First-principles data

| Crystal | Symmetry | System | Functional | Remark | Result | measured |
|---|---|---|---|---|---|---|
| monoclinic cerium palladium germanide Ce$_2$PdGe | P2$_1$/m | - | PBEsol | - | net moment 0.4 μB per atom | - |
| monoclinic MoW$_5$Ir$_4$Ni$_2$ intermetallic | Cm | +2.4% (001) biaxial strain | PET-OMAD-S (machine-learned potential) | - | energy relative to the unstrained cell 18.67 meV/atom; mean in-plane stress, positive in tension 8.581 GPa | - |
| rhombohedral nickel iron tantalum oxide Ni$_2$FeTaO$_6$ | R3 | - | HSE06 | doubtful | hole mass (harmonic mean over directions) 2.382 m_e | - |
| hexagonal TaNbCo$_4$ intermetallic | P6$_3$mc | AFM, alternating (11$\bar{2}$0) planes | WC | - | density of states within about 0.4 eV of the Fermi level 1.452 states/eV per atom; spin polarisation near the Fermi level -1.34 %; largest spin moment on one atom 0.091 μB | - |
| Nb3Co2NiSi3 | P3m1 | +2% uniaxial strain along [0001], other dimensions held | optB88-vdW | - | density of states within about 0.2 eV of the Fermi level 0.403 states/eV per atom | - |
| NaAuTeSe2 | C2/c | - | PBEsol | - | elastic Debye temperature 109.9 K | - |
| tetragonal strontium manganese phosphide SrMnP | P4/nmm | at 1.5 gigapascals | PBEsol+SOC | - | density of states within about 0.2 eV of the Fermi level 0.630 states/eV per atom; largest spin moment on one atom 1.544 μB; largest orbital moment on one atom, in size 0.022 μB | - |
| SnNi3S4 | P-43m | - | PET-OMat-S (machine-learned potential) | - | shear modulus (Hill average) 17.54 GPa; Young's modulus (Hill average) 46.11 GPa; elastic constant C11 71.27 GPa; elastic constant C12 26.58 GPa; elastic constant C44 14.90 GPa; Poisson's ratio (Hill average) 0.315 | - |
| monoclinic TaMo$_2$S$_3$Se$_3$ | Cm | +1% (001) biaxial strain | rev-vdW-DF2 | - | calculated band gap 0.0 eV | - |
| rhombohedral Mg$_2$InSbO$_6$ | R3 | under uniaxial strain of -2% in the [0001] direction | HSE06 | - | calculated smallest direct gap 4.313 eV; median energy of the optical transitions 11.48 eV; energy relative to the unstrained cell 3.342 meV/atom; uniaxial stress, positive in tension -4.560 GPa | - |
| orthorhombic CdH$_2$F$_4$ | Fddd | - | PBEsol | - | bulk modulus 71 GPa | - |
| tetragonal Nb$_3$TaMo$_4$ intermetallic | P4/mmm | - | LDA | doubtful: it includes the strain energy of another functional's geometry | energy of formation -0.1 eV per atom | - |
| tetragonal zinc tantalum oxide ZnTa$_2$O$_6$ | P4$_2$/mnm | - | PBEsol | - | transverse speed of sound in a polycrystal 3.173 km/s; elastic Debye temperature 468.7 K | - |
| monoclinic Na$_2$MgSnSSe$_3$ | Cm | - | PET-OMAD-S (machine-learned potential) | - | energy of formation -0.9 eV per atom | - |
| monoclinic calcium iridium gallium oxide Ca$_2$IrGaO$_6$ | C2/m | +1.5% (010) biaxial strain | GAM | - | density of states within about 0.2 eV of the Fermi level 0.406 states/eV per atom; spin polarisation near the Fermi level -89.77 %; largest spin moment on one atom 1.046 μB | - |
| hexagonal NbAu$_2$ intermetallic | P6/mmm | -4.5% (11$\bar{2}$0) biaxial strain | PBEsol | doubtful | mean Fermi velocity 5.653 10⁵ m/s | - |
| RuCo4NiGa2 | R-3m | - | PET-OMat-S (machine-learned potential) | without LO-TO splitting | top optical phonon 245 cm⁻¹ | - |
| tetragonal strontium lithium germanide SrLi$_4$Ge$_3$ | P4/mmm | - | HSE06 | - | energy of formation -0.3 eV per atom | - |
| rhombohedral Al$_3$B$_4$N$_6$As | R3m | - | r2SCAN | - | lattice constant a 2.929 Å; lattice constant c 50.73 Å; density 3.743 g/cm³; mean distance to the nearest neighbour 1.659 Å | - |
| B6As5Sb | Pm | - | HSE06 | - | energy of formation 0.0 eV per atom | - |
| hexagonal Ti$_3$Co$_{13}$ intermetallic | P$\bar{6}$m2 | - | SOGGA | - | net moment 0.9 μB per atom | - |
| CoTiVO4 | Cm | - | MACE-MPA-0 (machine-learned potential) | without LO-TO splitting | top optical phonon 598 cm⁻¹ | - |
| Cr2B | I4/mcm | +1% uniaxial strain along [001] | HSE06 | - | volume 9 Å³ per atom | unstrained Cr2B (I4/mcm): volume 9.67 Å³/atom (diffraction) |
| triclinic C$_6$H$_{12}$N$_2$O$_8$ | P$\bar{1}$ | at 2 gigapascals | rVV10 | - | calculated band gap 3.8 eV | - |